## orthorhombic ordered Mg₀.₇₅Zn₀.₂₅O (Cmmm)
GW (G0W0@PBE) results
calculated VBM–CBM gap: 5.27 eV

## orthorhombic SrZn₂Si₂ (Imm2)
DFT (PBEsol) results
calculated VBM–CBM gap: 0.00 eV

## GeSi2O6 (C222), +1.2% biaxial strain in the (001) plane
HSE06@PBE results
calculated VBM–CBM gap: 6.51 eV

## trigonal TiSnS₄ (P3̄m1), (0001)-plane biaxial strain: +2.4%
GW (G0W0@PBE) results
calculated VBM–CBM gap: 1.08 eV

## antiperovskite Ca₃PbO
DFT (r2SCAN) results
remark: doubtful: the gap is so narrow that the bands may be crossed or inverted
calculated VBM–CBM gap: 0.14 eV

## monoclinic PbMg₅S₃Se₃ (Cm), under 2 GPa
HSE06@PBE results
calculated VBM–CBM gap: 2.87 eV

## indium(III) antimonide (InSb)
PBE+D3(BJ) results
calculated VBM–CBM gap: 0.00 eV
measured: band gap 0.16 eV

## trigonal YAlN₂ (P3m1)
HSE06@PBE results
calculated VBM–CBM gap: 2.78 eV

## rhombohedral ordered InSe₀.₅S₀.₅ (R3m), uniaxially strained by -0.75% along [0001]
HSE06@PBE results
calculated VBM–CBM gap: 1.05 eV

## Si2CGe (I-42d), +0.75% biaxial strain in the (100) plane
DFT (PBEsol) results
calculated VBM–CBM gap: 0.40 eV

## GeSi3C3Sn (P3m1), +1.5% biaxial strain in the (10-10) plane
DFT (PBEsol) results
calculated VBM–CBM gap: 0.00 eV

## cubic KSrI₃ (Pm3̄m), under 1.5 GPa
GW (G0W0@PBE) results
calculated VBM–CBM gap: 4.88 eV

## tetragonal KLaRu₂O₆ (P4/mmm)
DFT (PBE) results
calculated VBM–CBM gap: 0.00 eV

## LaCuGe (P63/mmc)
rSCAN results
calculated VBM–CBM gap: 0.00 eV

## CaCu5-type lanthanum pentanickel, (0001)-plane biaxial strain: +1.6%
WC results
calculated VBM–CBM gap: 0.00 eV
measured: unstrained LaNi5 (Haucke compound, P6/mmm): band gap 0 eV (a metal, no gap)

## HfGe2SiO8 (P2)
HSE06@PBE results
calculated VBM–CBM gap: 4.49 eV

## rhombohedral GaAlNSb (R3m), under 8 GPa
r2SCAN+D4 results
calculated VBM–CBM gap: 0.00 eV

## rock-salt lutetium mononitride
hybrid DFT (HSE06) results
calculated VBM–CBM gap: 0.89 eV
measured: band gap 1.55 eV (rock-salt)

## orthorhombic PtPdSn₈ (C222)
DFT (PBEsol) results
calculated VBM–CBM gap: 0.00 eV

## trigonal AlBP₂ (P3m1), lattice fixed to that of GaBP₂
MS2 results
calculated VBM–CBM gap: 0.97 eV

## HfO2 (Pca21)
HSE06@PBE results
calculated VBM–CBM gap: 6.30 eV
measured: HfO2 (amorphous): band gap 5.7 eV (electron energy loss spectroscopy)

## trigonal NbMoN₂ (P3̄m1), under uniaxial strain of -3% in the [0001] direction, other dimensions fixed
revTPSS results
calculated VBM–CBM gap: 0.00 eV

## trigonal ordered Ga₀.₇₅Al₀.₂₅N (P3m1), (0001) in-plane biaxial strain of +1%, no out-of-plane cell relaxation
HSE06@PBE results
calculated VBM–CBM gap: 3.71 eV
measured: Ga0.75Al0.25N (alloy, amorphous): optical gap 4.1 eV (film, from transmission cutoff near 300 nm, UV-visible transmission)

## monoclinic Pb₄ZnS₂Te₃ (Cm)
revPBE results
calculated VBM–CBM gap: 0.83 eV

## rhombohedral PbCd₃S₄ (R3m)
DFT (LDA) results
calculated VBM–CBM gap: 1.14 eV

## BaAu2Se2 (I4/mmm)
DFT (PBE) results
calculated VBM–CBM gap: 0.00 eV

## tetragonal scandium orthoniobate (ScNbO₄) (P4̄m2)
DFT (PBEsol) results
calculated VBM–CBM gap: 1.84 eV
measured: ScNbO4 (monoclinic wolframite-type, P2/c): band gap 4.8 eV (powder, UV-vis diffuse reflectance)

## beta-GaSe (P63/mmc)
GW (G0W0@PBEsol) results
calculated VBM–CBM gap: 1.69 eV
measured: band gap 2.01 eV (295 K, photoluminescence peak)

## rhombohedral Sc₂BiAlO₆ (R3)
PBEsol0 results
calculated VBM–CBM gap: 4.30 eV

## rhombohedral Sb₂Se₂Te (R3̄m)
HSEsol results
calculated VBM–CBM gap: 0.66 eV

## HgZnS2 (P3m1)
DFT (r2SCAN) results
calculated VBM–CBM gap: 0.93 eV

## half-Heusler MnNiSb (F4̄3m)
vdW-DF-cx results
calculated VBM–CBM gap: 0.00 eV
measured: band gap 0 eV (C1_b half-Heusler, metallic, no gap)